Calculations on TiCo (space group Pm-3m, no. 221) with r2SCAN yield a bulk modulus B of 160 GPa. Experiment gives TiCo (Pm-3m) a bulk modulus of 154 GPa. With PBEsol, we obtain for Cu4Br3Cl (space group P-43m, no. 215) a bulk modulus B of 56 GPa. Calculations on MgZnSe2 (space group P3m1) with PBEsol yield a bulk modulus B of 55 GPa. Calculations on Cd3CaRb4Cl12 (space group Im-3m, no. 229) with SevenNet-l3i5+D3(BJ) (machine-learned potential) yield a bulk modulus B of 30 GPa.